Within DFT (PBE), O6PbSr2Ti [No. 123] is found to have a mean atomic volume of 14 Å³/atom.
Within rigid-ion Morse (force field), Mg5Zn2O7 [C2/m] (+1.5% biaxial strain in the (100) plane) is found to have a mean atomic volume of 10 Å³/atom.
MoTe2 [No. 11] ((001) plane strained biaxially by +2%) was studied in PBE+D3(BJ), where its mean atomic volume equals 25 Å³/atom. Experiment gives unstrained MoTe2 (P63/mmc) a volume of 24.96 Å³/atom (diffraction).
TiRu3O8 [P2/m] (-1% biaxial strain in the (001) plane) was studied in DFT (PBEsol), where its mean atomic volume equals 10 Å³/atom.